W2Ti2Ge3Si5 (P4mm); PBEsol; density of states within about 0.4 eV of the Fermi level: 0.345 states/eV per atom; shear modulus (Hill average): 136.1 GPa; Young's modulus (Hill average): 323.9 GPa; elastic constant C11: 389.9 GPa; elastic constant C12: 30.98 GPa; elastic constant C13: 93.00 GPa
orthorhombic O8PbSiSn2 (#65); PBEsol; volume: 11.4 Å³/atom
chalcopyrite AIS (#122), ε_[100] = +1%, uniaxial; PBEsol; calculated band gap: 0.25 eV; vs experimental value: unstrained AgInS2 (chalcopyrite, I-42d): band gap = 1.9 eV (298 K, low-temperature form)
HfZrCN (R3m); MACE-MPA-0 (machine-learned potential); volume: 12.3 Å³/atom
LaAg3Zn (Cm); PBEsol; phonon-limited resistivity at 300 K: 35.2 μΩ cm
orthorhombic BCuTi (#63), biaxially strained by -0.75% in the (001) plane; MACE-MPA-0 (machine-learned potential); volume: 10.8 Å³/atom
rhombohedral ordered AlAs0.4Sb0.6 (#166); r2SCAN-L; volume: 21.3 Å³/atom
tetragonal BeCdGe2P4 (#82); PBEsol; bulk modulus: 81 GPa
tetragonal Cs4CuKO2Se (#123); GW (G0W0@r2SCAN); calculated smallest direct gap: 1.925 eV
Ba3Lu4O9 (R3), +1.5% uniaxial strain along [1-100]; PET-OMat-S (machine-learned potential); volume: 16.5 Å³/atom; vs experimental value: unstrained Ba3Lu4O9 (R3): volume = 16.24 Å³/atom (diffraction)
hexagonal PTi2 (#189); HISS; density of states within about 0.2 eV of the Fermi level: 0.585 states/eV per atom
AgBiOSe (P4/nmm), +3% biaxial strain in the (110) plane, other dimensions held; mBJ; calculated smallest direct gap: 1.063 eV
tetragonal Pd2V3 (#139); r2SCAN; lattice constant a: 2.970 Å; lattice constant c: 15.76 Å; density: 8.740 g/cm³; mean distance to the nearest neighbour: 2.565 Å
hexagonal BaHMgP (#186), biaxially strained by -3% in the (0001) plane; PBEsol+D3(BJ)+SOC; calculated smallest direct gap: 1.301 eV
Hf5Cd (P4/mmm); HSE06; calculated band gap: 0.00 eV
rhombohedral ordered PbSe0.8Te0.2 (#166), biaxially strained by -1% in the (0001) plane; PBEsol (remark: without LO-TO splitting); top optical phonon: 148 cm-1